First-principles data

When LaNa$_{2}$KI$_{6}$ (R3, rhombohedral) is calculated with DFT (PBEsol) (remark: without LO-TO splitting), the highest zone-center phonon frequency is 152 cm-1.
We ran DFT (PBEsol) on Zr$_{3}$C$_{2}$ (C2/m, monoclinic) (remark: without LO-TO splitting) and found that its highest zone-center phonon frequency is 604 cm-1.
When HfBi$_{2}$SrO$_{6}$ (R3, rhombohedral) (at 4 GPa) is calculated with r2SCAN meta-GGA (remark: without LO-TO splitting), the highest zone-center phonon frequency is 647 cm-1.
We ran GFN1-xTB (tight binding) on NbS$_{2}$ (niobium(IV) sulfide) (R-3m, rhombohedral) (at 1 GPa) (remark: without LO-TO splitting) and found that its highest zone-center phonon frequency is 363 cm-1. Measurements on NbS2 (3-layer polytype, R3m) at ambient pressure find a highest zone-centre phonon of 450 cm⁻¹ (Raman spectroscopy).
When TaMoW2 (Fm-3m) is calculated with PET-OMAD-S (machine-learned potential) (remark: without LO-TO splitting), the highest zone-center phonon frequency is 216 cm-1.
We ran DFT-LDA on KNa2P (Pmmn) (remark: without LO-TO splitting) and found that its highest zone-center phonon frequency is 240 cm-1.
We ran r2SCAN meta-GGA on NiFe$_{2}$Hf$_{3}$ (P4/mmm, tetragonal) (+3% uniaxial strain along [100], other dimensions held) (remark: without LO-TO splitting) and found that its highest zone-center phonon frequency is 228 cm-1.
We ran DFT-LDA on HgCd$_{2}$S$_{2}$Te (Imm2, orthorhombic) (remark: without LO-TO splitting) and found that its highest zone-center phonon frequency is 286 cm-1.